Calculated properties

| Formula | Space group | Functional | Elastic tensor component C33 [GPa] | Elastic tensor component C44 [GPa] | Elastic tensor component C66 [GPa] | observed |
|---|---|---|---|---|---|---|
| rock-salt TaC | Fm-3m | PBE | 726 | 178 | 178 | C44 = 153 GPa (B1, single crystal, ultrasonics) |
| zinc-blende InAs | F4̄3m | BLYP | 61.0 | 31.0 | 31.0 | C44 = 39.5 GPa (293 K) |
| tetragonal MgF₂ | - | PBE0 | 204 | 55.3 | 95.6 | C33 = 199 GPa (tetragonal, single crystal, 298 K), C44 = 56.64 GPa (single crystal, 300 K), C66 = 97.8 GPa (single crystal, 298 K, ultrasonic pulse) |
| hexagonal GaCr₂C | P6₃/mmc | HSE06 | 239 | 89.8 | 94.8 | - |
| CoCO3 | R-3c | vdW-DF-cx | 158 | 52.9 | 69.0 | - |
| sillenite-type TiBi₁₂O₂₀ | - | revTPSS | 123 | 25.2 | 25.2 | C44 = 25 GPa (295 K, piezoelectric resonance) |
| orthorhombic Cr₃C₂ | - | optB86b-vdW | 516 | 238 | 250 | - |
| cubic SrGeO₃ | - | vdW-DF-cx | 314 | 151 | 151 | - |
| hexagonal TiBaSi₃O₉ | P6̄c2 | optB88-vdW | 210 | 54.9 | 59.6 | - |
| AlB2-type TaB2 | P6/mmm | revTPSS | 479 | 236 | 243 | - |
| BaMn2P2 | I4/mmm | PBE | 87.5 | 34.4 | 47.1 | - |
| tetragonal MoBaO₄ | - | PBE0 | 83.6 | 27.8 | 31.4 | - |